Compound & Space group & Method & Remark & Result & experiment \\
\hline
TlAg$_{2}$PO$_{4}$ & #121 & HSE06 & - & calculated minimum direct band gap 3.38 eV; density ρ 7.00 g/cm3; formation energy ΔE$_{cp}$ relative to the most competing phases -6 meV/atom & - \\
Rb2PbCl6 & Fm-3m & HSE06 & - & calculated minimum direct band gap 2.28 eV & - \\
PbSi2O6 & P-31m & HSEsol & - & calculated minimum direct band gap 3.28 eV; calculated E$_{gap}$ with SO coupling 3.11 eV; density ρ 7.04 g/cm3; formation energy ΔE$_{cp}$ relative to the most competing phases 29 meV/atom & - \\
vacancy-ordered double perovskite rubidium hexachlorozirconate & #225 & HSE06 & - & calculated minimum direct band gap 4.84 eV & - \\
ordered Rb$_{0.5}$Li$_{0.5}$SbO$_{3}$ & #162 & HSE06 & - & calculated minimum direct band gap 5.18 eV; density ρ 4.46 g/cm3; formation energy ΔE$_{cp}$ relative to the most competing phases -28 meV/atom & - \\
Cs$_{3}$Sb$_{2}$F$_{9}$ & #164 & HSE06 & - & calculated minimum direct band gap 4.06 eV & - \\
potassium tantalate & #12 & r2SCAN & - & calculated minimum direct band gap 4.26 eV & KTaO3 (Pm-3m): smallest direct gap 4.15 eV (295 K, spectroscopic ellipsometry) \\
TlIn(CN2)2 & I-42d & HSE06 & - & calculated minimum direct band gap 4.08 eV & - \\
RbFeBr$_{4}$ & #88 & r2SCAN+rVV10 & - & calculated minimum direct band gap 1.90 eV & - \\
Na$_{5}$Ag$_{2}$Cl$_{7}$ & #139 & HSE06 & - & calculated minimum direct band gap 4.69 eV & - \\
ordered In$_{1.5}$Al$_{0.5}$HTe$_{2}$ & #10 & HSE06 & - & calculated minimum direct band gap 2.31 eV & - \\
CsSrCl3 & R-3 & r2SCAN+rVV10 & - & calculated minimum direct band gap 5.72 eV & - \\
Tl2PtI4Cl2 & P42/mnm & r2SCAN+rVV10 & - & calculated minimum direct band gap 0.66 eV & - \\
CrSeCl & #109 & r2SCAN & - & calculated minimum direct band gap 1.65 eV & - \\
rubidium hexafluorotungstate(V) & #132 & PBE & - & calculated minimum direct band gap 0.22 eV & - \\
ThCr2Si2-type BaCu$_{2}$S$_{2}$ & - & HSEsol & - & calculated minimum direct band gap 1.31 eV; density ρ 5.87 g/cm3; formation energy ΔE$_{cp}$ relative to the most competing phases 14 meV/atom & BaCu2S2 (α, Pnma): band gap 2.3 eV \\
ordered TbOBr$_{0.25}$Cl$_{0.75}$ & #99 & PBE & 4f levels left out & calculated minimum direct band gap 4.81 eV & - \\
BaPa2O6 & P-31m & r2SCAN & - & calculated minimum direct band gap 3.93 eV & - \\
magnesium cobalt hydride & #107 & HSE06 & - & calculated minimum direct band gap 2.65 eV & - \\
magnesite (MgCO3) & R-3c & HSE06 & - & calculated minimum direct band gap 7.68 eV & - \\
K$_{2}$TiS$_{3}$ & #63 & HSE06 & - & calculated minimum direct band gap 2.10 eV & - \\
Cs$_{2}$PbF$_{6}$ & #189 & HSEsol & - & calculated minimum direct band gap 4.29 eV; density ρ 6.33 g/cm3; formation energy ΔE$_{cp}$ relative to the most competing phases 142 meV/atom & - \\
Tl$_{2}$CdSnTe$_{4}$ & #121 & HSE06 & - & calculated minimum direct band gap 1.12 eV; density ρ 7.03 g/cm3; formation energy ΔE$_{cp}$ relative to the most competing phases -23 meV/atom & - \\
Pd$_{3}$As$_{5}$Br$_{21}$ & #2 & HSE06 & - & calculated minimum direct band gap 2.41 eV & - \\
KAgF6 & R-3 & HSE06 & - & calculated minimum direct band gap 3.59 eV & - \\
LiTl$_{3}$Br$_{6}$ & #225 & HSE06 & - & calculated minimum direct band gap 1.62 eV & - \\
CsMnHfAsS$_{2}$ & #63 & HSE06 & - & calculated minimum direct band gap 0.96 eV; density ρ 5.25 g/cm3 & - \\
RbScInSe$_{3}$ & #12 & HSE06 & - & calculated minimum direct band gap 2.34 eV; density ρ 3.86 g/cm3 & - \\
Co$_{2}$O(PO$_{4}$) & #91 & r2SCAN & - & calculated minimum direct band gap 0.40 eV & - \\
NaTlS$_{2}$ & #194 & r2SCAN & - & calculated minimum direct band gap 1.09 eV & - \\
Be$_{2}$PN$_{3}$ & #20 & r2SCAN & - & calculated minimum direct band gap 4.45 eV & - \\
rubidium tetrathiotungstate & #40 & HSE06 & - & calculated minimum direct band gap 2.95 eV & - \\